First-principles data

crystal	space group	theory	formation energy [eV/atom]	lab value
RbPO3	No. 114	r²SCAN	-2.43	RbPO3 (P21/c): formation enthalpy = -1237 kJ/mol (298.15 K, National Bureau of Standards evaluation of decomposition pressures)
Ba3Sc2Ir2O12	No. 224	r²SCAN	-2.39	-